DFT results

Mo2SSe3 (space group P-3m1, trigonal), P-3m1 ordered phase, 5% dissimilar pairs | PBE+D3(BJ) | volume 19.1 Å³ per atom
NbW2TiSi4 (space group Pmm2, orthorhombic) | GGA-PBEsol | volume 14.7 Å³ per atom
hexagonal La2O3 (space group P-3m1, trigonal) | r²SCAN | volume 16.4 Å³ per atom [expt.: La2O3 (Ia-3): volume 18.62 Å³/atom (diffraction)]
WHfN2 (space group P-3m1, trigonal), (10-10) plane strained biaxially by +1% | GGA-PBEsol | volume 10.8 Å³ per atom
NiW2 (space group Fm-3m, cubic) | GGA-PBE | volume 16.0 Å³ per atom
MoW3Si8 (space group C2/m, monoclinic), pressurized to 2.5 GPa | PET-OMat-S (machine-learned potential) | volume 13.5 Å³ per atom
Ti3HfO8 (space group P2/m, monoclinic), (001) plane strained biaxially by +2.4% | GFN1-xTB (tight binding) | volume 10.0 Å³ per atom
W2RbO6 (space group Fm-3m, cubic), (001) plane strained biaxially by +3% | SevenNet-l3i5 (machine-learned potential) | volume 14.4 Å³ per atom
Sn3Ge3N8 (space group P-6) | GGA-PBEsol | volume 14.2 Å³ per atom
fcc Ir (space group Fm-3m) | GGA-PBEsol | volume 14.1 Å³ per atom [expt.: volume 14.15 Å³/atom (diffraction)]
GeO2 (space group I4_1/amd, tetragonal) | rigid-ion Morse (force field) | volume 10.2 Å³ per atom [expt.: GeO2 (P42/mnm): volume 9.23 Å³/atom (diffraction)]
ZrCoH3 (space group Cmcm), +1.5% biaxial strain in the (001) plane | GGA-PBE | volume 8.0 Å³ per atom
Pd2ThSi2 (space group I4/mmm, tetragonal) | GGA-PBEsol | volume 17.4 Å³ per atom
2H-SiGe | GFN1-xTB (tight binding) | volume 23.2 Å³ per atom
FeCs3O3 (space group P2_1/c, monoclinic) | PBE+U | volume 25.1 Å³ per atom
LiAuSe (space group P4/mmm, tetragonal) | PET-OMAD-S (machine-learned potential) | volume 21.8 Å³ per atom
Mn6CuAl (space group P4/mmm) | MACE-MPA-0 (machine-learned potential) | volume 12.5 Å³ per atom
Ni (space group Im-3m, cubic), pressurized to 5 GPa | PET-MAD-S 1.6 (machine-learned potential) | volume 10.2 Å³ per atom [expt.: Ni (Fm-3m) at ambient pressure: volume 10.94 Å³/atom (diffraction)]
Ga3InSe3S (space group P3m1, trigonal) | PBE+D3(BJ) | volume 25.0 Å³ per atom
Co2Pt3PdSi3 (space group Amm2), +2.25% uniaxial strain along [100] | GGA-PBEsol | volume 13.5 Å³ per atom
BiSnCuAu (space group P3m1, trigonal) | GGA-PBEsol | volume 21.8 Å³ per atom
Ni3CoO4 (space group Cmmm, orthorhombic), ε_[001] = +3%, uniaxial | PET-OMat-S (machine-learned potential) | volume 9.7 Å³ per atom
Al8Mn4Ti (space group I4/mmm, tetragonal) | GGA-PBE | volume 14.0 Å³ per atom
Sc2O3 (space group R3m), -2.4% uniaxial strain along [11-20] | GGA-PBE | volume 12.5 Å³ per atom [expt.: unstrained Sc2O3 (Ia-3): volume 11.96 Å³/atom (diffraction)]